First-principles data

LDA run on monoclinic Ge₂SbPO [#8], (100) in-plane biaxial strain of -1.5% finished: mean atomic volume = 20.6 A^3/atom
PBE run on tetragonal LaPt₂Si₂ [#129] finished: mean atomic volume = 18.5 A^3/atom
PBEsol run on zincblende Si₀.₅Ge₀.₅ [#216], -2% uniaxial strain parallel to [111] finished: mean atomic volume = 21.2 A^3/atom
Stillinger-Weber (force field) run on rhombohedral ordered Hg₀.₅Zn₀.₅S [#160], (0001) in-plane biaxial strain of +1% finished: mean atomic volume = 22.5 A^3/atom
rVV10 run on L1₂-ordered Pt₃Ag finished: mean atomic volume = 16.4 A^3/atom; vs observed: volume 14.83 Å³/atom (diffraction)
r2SCAN+D3(BJ)-ATM run on tetragonal KLaHf₂O₆ [#123], pressurized to 3 GPa finished: mean atomic volume = 13.5 A^3/atom
PBE run on RbC8 [P6/mmm], -1.5% biaxial strain in the (0001) plane finished: mean atomic volume = 13.9 A^3/atom
EAM (force field) run on orthorhombic Ti₂PdAu [#25] finished: mean atomic volume = 17.3 A^3/atom
PBEsol run on Zn2SSe [R3m] finished: mean atomic volume = 20.8 A^3/atom
PBE+D3(BJ) run on orthorhombic AuAlTeSe [#25], pressurized to 2 GPa finished: mean atomic volume = 22.5 A^3/atom
r2SCAN run on monoclinic InAlGa₂O₆ [#8], +1.2% uniaxial strain parallel to [100] finished: mean atomic volume = 10.7 A^3/atom
PBEsol run on trigonal B₂AlP₂As [#156], +1.2% uniaxial strain parallel to [0001] finished: mean atomic volume = 15.1 A^3/atom
rigid-ion Morse (force field) run on monoclinic SnGeSi₂O₈ [#10] finished: mean atomic volume = 9.5 A^3/atom
LDA run on trigonal magnesium germanium nitride [#156], (0001) in-plane biaxial strain of +0.5% finished: mean atomic volume = 11.8 A^3/atom
SevenNet-0 (machine-learned potential) run on ScGaN2 [P3m1] finished: mean atomic volume = 13.3 A^3/atom
PET-OMat-S (machine-learned potential) run on VTaC2 [R-3m], +2.25% uniaxial strain along [0001] finished: mean atomic volume = 10.3 A^3/atom
PBEsol run on monoclinic PtNi₃Si₄ [#6] finished: mean atomic volume = 12.6 A^3/atom
LDA run on orthorhombic yttrium tantalate [#65], pressurized to 7.5 GPa finished: mean atomic volume = 12.3 A^3/atom; vs observed: YTaO4 (P2/c) at ambient pressure: volume 12.22 Å³/atom (diffraction)
r2SCAN run on hexagonal Ba₃BPO₇ [#186], +0.75% uniaxial strain parallel to [0001] finished: mean atomic volume = 16.2 A^3/atom
PBE+U run on triclinic Ba₃V₂P₄O₁₈ [#2] finished: mean atomic volume = 14.7 A^3/atom
MACE-MPA-0 (machine-learned potential) run on rhombohedral ordered Mg₀.₅Zn₀.₅O [#166] finished: mean atomic volume = 9.9 A^3/atom
PBE+D3(BJ) run on trigonal selenium [#152], +2% uniaxial strain parallel to [11-20] finished: mean atomic volume = 24.7 A^3/atom; vs observed: unstrained Se (P3221): volume 27.10 Å³/atom (diffraction)
PBE run on HfTiN2 [P4/mmm] finished: mean atomic volume = 10.8 A^3/atom
PBE+U run on rhombohedral Zn₂BiCo₃O₈ [#166] finished: mean atomic volume = 11.7 A^3/atom